DFT results

Crystal & Symmetry & Case & Functional & Atomic volume [Å³/atom] & measured \\
\hline
O$_3$Sb$_2$ & Fdd2, orthorhombic & - & PBE+D3(BJ) & 20.1 & O3Sb2 (Fd-3m): volume = 17.10 Å³/atom (diffraction) \\
As$_5$Br$_4$Ca$_{10}$Cl & R-3m, rhombohedral & - & PET-OMat-S (machine-learned potential) & 28.6 & - \\
GaN & - & ε_[0001] = -1.5%, uniaxial & GFN1-xTB (tight binding) & 12.8 & unstrained GaN (P63mc): volume = 11.52 Å³/atom (diffraction) \\
ReTa & Cmmm, orthorhombic & - & DFT (r2SCAN) & 16.1 & - \\
BiLiO$_6$Ti$_2$ & P4/mmm, tetragonal & - & DFT (r2SCAN) & 11.5 & - \\
CNbSiSn & P3m1, trigonal & - & DFT (r2SCAN) & 16.9 & - \\
rock-salt TeZn & - & - & DFT (PBEsol) & 22.6 & TeZn (F-43m): volume = 28.22 Å³/atom (diffraction) \\
ZrTi3O8 & C2/m & -1% biaxial strain in the (001) plane & rigid-ion Morse (force field) & 10.9 & - \\
MgO$_2$Sn & P4mm, tetragonal & - & rev-vdW-DF2 & 18.0 & - \\
4H-ZnS & P63mc & started as P63mc & Stillinger-Weber (force field) & 19.7 & volume = 19.81 Å³/atom (4-layer polytype, diffraction) \\
K3BiO3 & P213 & -0.75% biaxial strain in the (111) plane & DFT (PBEsol) & 20.6 & - \\
AlGa$_3$N$_4$ & P3m1, trigonal & - & r2SCAN+rVV10 & 11.1 & - \\
B$_4$CoFeNi$_2$ & Pm, monoclinic & - & DFT (PBE) & 7.9 & - \\
rammelsbergite (NiAs2) & Pnnm & +1.6% biaxial strain in the (001) plane & PET-MAD-S 1.6 (machine-learned potential) & 16.6 & unstrained NiAs2 (Pnnm): volume = 16.29 Å³/atom (diffraction) \\
AsSbZn$_4$ & P4mm, tetragonal & - & optB88-vdW & 18.9 & - \\
AlGaIn₂P₄ & R3m & P = 1 GPa & r2SCAN+D3(BJ) & 22.4 & - \\
BCoFe & Ima2, orthorhombic & biaxial ε$_∥$ = +1.6%, (001) plane & DFT (PBEsol) & 8.7 & - \\
Br$_6$K$_2$Pb & P4/mnc, tetragonal & - & PET-MAD-S 1.6 (machine-learned potential) & 34.1 & - \\
MoSe$_8$TaTi$_2$ & Pmm2, orthorhombic & biaxial ε$_∥$ = +1.2%, (010) plane & rev-vdW-DF2 & 21.9 & - \\
ZrTa3Si4 & Pmm2 & - & PET-MAD-S 1.6 (machine-learned potential) & 16.5 & - \\
Bi$_2$Se & I4$_1$/amd, tetragonal & ε_[001] = +1.5%, uniaxial & DFT (PBEsol) & 31.4 & - \\
MoNb$_2$Si$_6$ & C222, orthorhombic & - & DFT (PBEsol) & 14.0 & - \\
Ti3Ag & Pm-3m & +1% biaxial strain in the (001) plane & PET-OMat-S (machine-learned potential) & 17.3 & unstrained Ti3Ag (P4/mmm): volume = 17.31 Å³/atom (diffraction) \\
CoPb$_2$S$_4$Zn & P4/mmm, tetragonal & - & DFT (PBEsol) & 24.1 & - \\
NbO$_6$PbSnZr & Imm2, orthorhombic & ε_[100] = -1.5%, uniaxial & DFT (r2SCAN) & 14.1 & - \\
Co$_2$RuSi$_6$ & P-3m1, trigonal & - & DFT (PBE) & 13.6 & - \\
Se$_3$TeW$_2$ & P3m1, trigonal & - & PBE+D3(BJ) & 20.9 & - \\
Si$_8$Ta$_3$Ti & C222, orthorhombic & ε_[010] = -2.4%, uniaxial & WC & 14.2 & - \\
As$_4$In$_5$P & Cm, monoclinic & biaxial ε$_∥$ = -3%, (001) plane & PET-OMat-S (machine-learned potential) & 28.0 & - \\
Ca$_2$H$_3$O$_6$P & P-62m, hexagonal & - & DFT (PBEsol) & 10.2 & - \\
ordered InGa₀.₅Al₀.₅O₃ & R3, No. 146 & - & SevenNet-0 (machine-learned potential) & 11.1 & - \\
GaSbN2 & P3m1 & at 0.5 GPa & vdW-DF2 & 18.0 & - \\